- titanium aluminide (No. 187): DFT-PBEsol mean atomic volume 16.2 Å3/atom
- NbReS2Te2 (No. 31), +2.4% (001) biaxial strain: DFT (LDA) mean atomic volume 21.3 Å3/atom
- wurtzite gallium phosphide: GFN1-xTB (tight binding) mean atomic volume 22.5 Å3/atom [measured: GaP (F-43m): volume = 20.24 Å³/atom (diffraction)]
- AlF3 (Pm-3m): PET-OMAD-S (machine-learned potential) mean atomic volume 11.8 Å3/atom [measured: AlF3 (R-3c): volume = 10.92 Å³/atom (diffraction)]
- In2GaAlO6 (No. 187), -1.5% (0001) biaxial strain: DFT-PBEsol mean atomic volume 11.0 Å3/atom
- Mn2AuZn (No. 123): DFT-PBEsol mean atomic volume 14.4 Å3/atom
- AlB2-type chromium diboride (No. 191): AM05 (remark: doubtful) mean atomic volume 7.3 Å3/atom [measured: volume = 7.82 Å³/atom (diffraction)]
- α-Zr (P63/mmc): DFT-PBEsol mean atomic volume 22.5 Å3/atom [measured: volume = 23.28 Å³/atom (diffraction)]